Compound, Symmetry, experiment, Method, Remark, Magnetization M [μB/atom]
Li2Cr2Si2O11, P1, -, r2SCAN, -, 0.00
In1 Mg1 Mn1 Te3, P3m1, -, r²SCAN+rVV10, -, 0.00
Al1 Cu1 S4 Sn1, I-4, -, r2SCAN, -, 0.00
As6 Ba3 Fe8 Ge2, Amm2, -, PBE, -, 0.00
nickel(III) fluoride, P321, -, r²SCAN+U, -, 0.25
Nb1 Sn13, P4/m, -, PBEsol, -, 0.00
Al1 Bi2 Cl1 S4, C2/m, -, HSE06+D3, -, 0.00
B5 Pt1 Sc2 Ti2, Cmcm, -, r2SCAN, the magnetic order is undecided, 0.10
Au2 K1 Se4 Tl1, P4/m, -, r²SCAN+rVV10, -, 0.00
Au1 Ba1 O2 Rb1, Cmmm, -, r2SCAN, -, 0.00
Ge1 Nb2 O6, Cc, -, r2SCAN, -, 0.00
Fe2 Mn3 Si3, P63/mcm, -, PBE, -, 0.00
Al4 Pt13 Y6, Im-3m, -, r2SCAN, -, 0.00
CoThI6, P-31c, -, r²SCAN+U, the magnetic order is undecided, 0.00
B6 Ba2 Ni9, R-3m, -, PBE, -, 0.00
Li1 Mg2 Mn1 O4, C2/c, -, r²SCAN+U, -, 0.50
iron titanium trioxide, Cmcm, -, r²SCAN+U, -, 0.00
GdI2, P63/mmc, "saturation moment per atom 2.443 μB (powder, magnetisation)", r²SCAN+rVV10, -, 0.00
F6 Mg2 V1, P42/mnm, -, r2SCAN, the magnetic order is undecided, 0.33
Al1 F4 In1, C2221, -, PBE, -, 0.00
Br6 Cr1 Mo1, P42/m, -, r²SCAN+U+rVV10, -, 0.00
Ge1 Ni1 Pt1 Rh1, Fmmm, -, r2SCAN, -, 0.23
Au1 Ba2 O6 U1, I4/m, -, r2SCAN, -, 0.00
F6 Hg1 Pt1, R-3m, -, HSE06, -, 0.00